DFT results

Task: estimate the r²SCAN result for Y2Mg2O5 (P63/mmc, #194).
Answer: volume 14 Å³ per atom

Task: estimate the SOGGA result for AlZnMg2 (P4mm, #99).
Answer: volume 18 Å³ per atom

Q: What does SevenNet-l3i5 (machine-learned potential) give for GaCu3Ca2 (R-3m, #166)?
A: The volume is 18 Å³ per atom.

Task: estimate the r²SCAN+D4 result for paraelectric thiourea (CH4N2S) (external pressure of 4.5 GPa).
Answer: volume 9 Å³ per atom
Experiment gives CH4N2S (Pnma) at ambient pressure a volume of 11.27 Å³/atom (diffraction).

Q: What does r²SCAN+D3(BJ) give for In2Ga4Te5Se (Cm) (+3% biaxial strain in the (010) plane)?
A: The volume is 33 Å³ per atom.

Q: What does GGA-PBEsol give for Al6Ag2NiMo (Amm2, #38)?
A: The volume is 15 Å³ per atom.

Task: estimate the r²SCAN result for InPt2Ti2Sb (I-42d, #122) ((001) in-plane biaxial strain of +2.4%).
Answer: volume 20 Å³ per atom

Task: estimate the r²SCAN+SOC result for SnSi4Ge4C (Cm, #8) ((100) in-plane biaxial strain of +2.25%).
Answer: volume 21 Å³ per atom

Task: estimate the PET-MAD-S 1.6+D3(BJ) (machine-learned potential) result for Na8SF6 (R-3, #148).
Answer: volume 15 Å³ per atom

Q: What does PET-OMAD-S (machine-learned potential) give for ZrZnPbAl (Pmmm) (-1.6% biaxial strain in the (001) plane)?
A: The volume is 19 Å³ per atom.

Q: What does r²SCAN give for Bi2Ba5OSe (P4/mmm, #123)?
A: The volume is 38 Å³ per atom.

Task: estimate the HSE result for Si4AsN3O2 (P1) (P1 order with 42% unlike pairs).
Answer: volume 13 Å³ per atom

Task: estimate the r²SCAN result for AlTiO3 (R-3, #148).
Answer: volume 10 Å³ per atom

Q: What does HSE06+D3 give for ScOI (scandium oxyiodide) (C2/m, #12) ((100) in-plane biaxial strain of -3%)?
A: The volume is 22 Å³ per atom.

Q: What does r²SCAN give for B2 ErZn (Pm-3m)?
A: The volume is 22 Å³ per atom.

Q: What does DFT-LDA give for nickeline (NiAs) (P63/mmc) (+0.75% biaxial strain in the (0001) plane)?
A: The volume is 14 Å³ per atom.
Experiment gives unstrained NiAs (P63/mmc) a volume of 14.07 Å³/atom (diffraction).

Task: estimate the r²SCAN result for Mg3Hg4Se2Te5 (R3m).
Answer: volume 33 Å³ per atom

Task: estimate the GGA-PBEsol result for NiIrSi (P4/nmm, #129).
Answer: volume 12 Å³ per atom

Task: estimate the PET-OMat-S (machine-learned potential) result for NiTiO3 (nickel titanate) (Pnma, #62).
Answer: volume 10 Å³ per atom
In experiments on NiTiO3 (R-3), the volume is 10.08 Å³/atom (diffraction).

Q: What does PET-OMat-S (machine-learned potential) give for Ni3Se4 (trinickel tetraselenide) (Fd-3m, #227) ((001) in-plane biaxial strain of +1%)?
A: The volume is 18 Å³ per atom.
Measurements on unstrained Ni3Se4 (C2/m) find a volume of 16.79 Å³/atom (diffraction).

Task: estimate the GGA-PBEsol result for K2ScInO4 (P-6m2) (-1% biaxial strain in the (0001) plane).
Answer: volume 14 Å³ per atom

Q: What does r²SCAN give for Ga3In4P3As4 (R3m, #160)?
A: The volume is 25 Å³ per atom.

Task: estimate the r²SCAN result for Al6NP4As (P3m1, #156).
Answer: volume 19 Å³ per atom

Q: What does SevenNet-l3i5 (machine-learned potential) give for Ni3GeS4 (Pmm2, #25)?
A: The volume is 17 Å³ per atom.

Q: What does PET-OMAD-S (machine-learned potential) give for Hg3MgTe4 (R3m, #160)?
A: The volume is 34 Å³ per atom.

Q: What does rMS-RPBEl give for LiBaSi (P63/mmc, #194)?
A: The volume is 29 Å³ per atom.

Task: estimate the PET-OMat-S (machine-learned potential) result for FeCoMn4 (P21/m) (remark: doubtful: it relaxed to a cell whose proportions differ from the given one's by over 8%).
Answer: volume 11 Å³ per atom

Task: estimate the HSE result for MgIr2CoC (P4/mmm).
Answer: volume 13 Å³ per atom

Task: estimate the r²SCAN+D3(BJ) result for Ni2S3 (nickel(III) sulfide) (R-3m, #166) (external pressure of 4.5 GPa).
Answer: volume 14 Å³ per atom

Task: estimate the HSE06+D3 result for SnHf2SSe5 (P3m1, #156) ((0001) in-plane biaxial strain of +2%).
Answer: volume 26 Å³ per atom

Task: estimate the HSE result for PrKS2 (R-3m, #166).
Answer: volume 28 Å³ per atom
In the lab, PrKS2 (R-3m) shows a volume of 27.77 Å³/atom (302 K, diffraction).

Task: estimate the GGA-PBEsol result for AlNbO4 (aluminum niobate) (P21212, #18) ((100) in-plane biaxial strain of +1%).
Answer: volume 10 Å³ per atom